First-principles data

LDA predicts that a (11-20)-oriented surface of WMoN2 in #194 (7.0 Å thin film) has a specific surface energy of 2.86 J m-2. r2SCAN+rVV10 predicts that a 2D form of α-GeSe (2 layers thick) has a valence band maximum below the vacuum level of 5.00 eV. Experiment gives GeSe (orthorhombic (GeS-type, Pnma)) an ionisation energy of 5.47 eV (photoemission). r2SCAN+rVV10 predicts that neutral Ga on the In site (4-fold site) in In2GaAlO6 in #1 (30-atom supercell, referenced to the pure elements) (remark: doubtful: it includes the strain energy of another functional's geometry) has a ΔEf of -1.24 eV. PBEsol predicts that a (1 1 0)-oriented surface of Ru2GeSi in #123 (4.2 Å thin film) has a WF of 4.89 eV. MACE-MPA-0 (machine-learned potential) predicts that neutral interstitial O in Au3Cd in #221 (cadmium-rich, 32 atoms/cell) has a ΔEf of 0.32 eV. PBE gives In5AlPSb5 in #1 a cell volume per atom of 33.8 Å3/atom. LDA predicts that a (1 0 0)-oriented surface of W2CoB2 in #71 (4.7 Å thin film) (remark: doubtful: it includes the strain energy of another functional's geometry) has a specific surface energy of 4.69 J m-2. SCAN gives a thin (110)-oriented layer of Mg2Si (thickness of about 11 Å, with substitution of the outermost Mg by Pb) a calculated band gap of 0.00 eV. LDA predicts that As at the Se position (site 3 of 4) in HfZrTi2Se8 in #10 (substitution level 1/16) has a density of states N(E) averaged over approximately EF ± 0.4 eV of 0.325 states/eV per atom. r2SCAN gives GaAl2H9 in P-3m1 a density of states N(E) averaged over approximately EF ± 0.4 eV of 0.024 states/eV per atom. PBE predicts that MgCd4ZnO6 in #8 has a crystal density of 7.135 g/cc, a mean nearest-neighbour distance of 2.232 Å, a unit-cell edge length a of 14.24 Å, a b-axis lattice constant of 3.254 Å, a cell parameter along the c axis of 6.567 Å and a conventional unit-cell parameter β of 103.7 deg. PBEsol predicts that a (1 1 0)-oriented surface of β-Lu2Si2O7 (15.9 Å thin film) has a specific surface energy of 1.07 J m-2. r2SCAN predicts that a (1 0 0)-oriented surface of ScPdZn in #63 (8.5 Å thin film) has a density of states N(E) averaged over approximately EF ± 0.2 eV of 0.671 states/eV per atom. PBE predicts that TaNbN in #157 has a density of states N(E) averaged over approximately EF ± 0.4 eV of 0.401 states/eV per atom. PBEsol gives GaAl5As6 in #25 a calculated widest gap in the density of states around EF of 1.316 eV and a calculated gap between the highest occupied and lowest unoccupied levels of 1.316 eV. PET-OMat-S (machine-learned potential) predicts that a (1 0 0)-oriented surface of SrBiO2Cl in #63 (11.4 Å thin film) has a specific surface energy of 0.82 J m-2. PBE+D3(BJ) predicts that a sheet of CuInTe2 in P-4m2 (1 layer) has a conduction band minimum below the vacuum level of 3.75 eV. rSCAN gives cubic Laves phase NaAu2 (remark: doubtful: the k-mesh, or the interpolation on it, may be too coarse) a density of states N(E) averaged over approximately EF ± 0.4 eV of 0.253 states/eV per atom. HSE06 gives Al8P3As5 in #6 a calculated widest gap in the density of states around EF of 1.997 eV and a calculated gap between the highest occupied and lowest unoccupied levels of 1.997 eV. PBEsol predicts that Ba2SrTiMoO8 in R3m has a formation energy from the elements of -2.80 eV/atom. r2SCAN predicts that Na8IrPtO8 in #83 (remark: doubtful: a missing or small moment may come from starting with too little spin, or none) has a calculated band gap of 0.00 eV. PBEsol gives a (1 0 1)-oriented surface of YB2C2 in #127 (8.8 Å thin film) a specific surface energy of 2.13 J m-2. EAM (force field) predicts that PdPt2Ni12 in #12 has a G_VRH of 66.70 GPa, a VRH Young's modulus of 177.9 GPa, an ω_max(Γ) of the simulation cell of 300.9 1/cm, a mixing enthalpy with respect to R-3m PdNi4 and R-3m PtNi4 of 11.16 meV atom⁻¹, a ν_VRH of 0.334 and a speed of sound (longitudinal, polycrystalline) of 4.851 km/s. LDA gives AuCuSn2 in Pnnm a density of states N(E) averaged over approximately EF ± 0.2 eV of 0.319 states/eV per atom. PBEsol predicts that a (11-20)-oriented surface of CaHgF2I2 in #166 (3.9 Å thin film) has a conduction band minimum below the vacuum level of 3.77 eV. HSE06@PBE predicts that a (1 0 0)-oriented surface of ZrSiO4 in #119 (7.4 Å thin film) has a valence band maximum below the vacuum level of 7.08 eV. r2SCAN+D3(BJ)-ATM predicts that Mg2GeSiN4 in #4 (remark: doubtful: it includes the strain energy of another functional's geometry) has a formation energy from the elements of -1.09 eV/atom. LDA predicts that a (1 0 0)-oriented surface of In in #139 (7.7 Å thin film) (remark: doubtful) has a WF of 4.04 eV. As measured, In (I4/mmm) has a work function of 4.16 eV. PBEsol predicts that GaAlNP in #156 has a softest optical mode frequency at q = 0 (negative if unstable) of 65.75 1/cm. PBE predicts that the (100) surface of orthorhombic PtSi in Pnma (11.3 Å film) has a specific surface energy of 1.44 J m-2. PBEsol predicts that the (110) surface of bcc Fe in Im-3m (13.8 Å film) has a specific surface energy of 2.91 J m-2. In the lab, Fe (Im-3m) shows a mean surface energy of 2.1 J/m² (generally measured just below the melting point). r2SCAN predicts that Al2PAs in #8 has a cell volume per atom of 21.7 Å3/atom.